{"formula": "BaLa2Nb2O9", "sg": "I4/mmm", "xc": "DFT (r2SCAN)", "onset of strong absorption (10 per μm) [eV]": 3.517, "reflectance at 589 nm [%]": 16.67, "refractive index at 589 nm": 2.380, "extinction coefficient at 589 nm": 0.001, "refractive index at 193 nm": 1.844, "extinction coefficient at 193 nm": 0.949}
{"formula": "HfW2N3", "sg": "P21/m", "xc": "DFT (PBEsol)", "remark": "without LO-TO splitting", "top optical phonon [cm⁻¹]": 672}
{"formula": "Hf4InC2Sb", "sg": "P-6m2", "case": "P = 7.5 GPa", "xc": "r2SCAN-L", "remark": "doubtful: the average over energy may be far from the value at the Fermi level itself, and can even change the other way", "density of states within about 0.2 eV of the Fermi level [states/eV per atom]": 0.346}
{"formula": "BaSrZr2O6", "sg": "Imm2", "case": "-1% axial strain in the [100] direction", "xc": "DFT (r2SCAN)", "remark": "doubtful", "hole mass (harmonic mean over directions) [m_e]": 2.357}
{"formula": "IrCo5", "sg": "P-62m", "xc": "DFT-LDA", "volume [Å³ per atom]": 10.6}
{"formula": "ZrCd3", "sg": "Pm-3m", "xc": "DFT (PBEsol)", "volume [Å³ per atom]": 20.5, "measured": "ZrCd3 (P4/mmm): volume = 20.99 Å³/atom (diffraction)"}
{"formula": "Sc3GeN", "sg": "Pm-3m", "case": "P = 6 GPa", "xc": "PET-OMat-S (machine-learned potential)", "volume [Å³ per atom]": 15.9}
{"formula": "InPbGaF6", "sg": "P312", "xc": "PET-MAD-S 1.6 (machine-learned potential)", "energy of formation [eV per atom]": -2.51}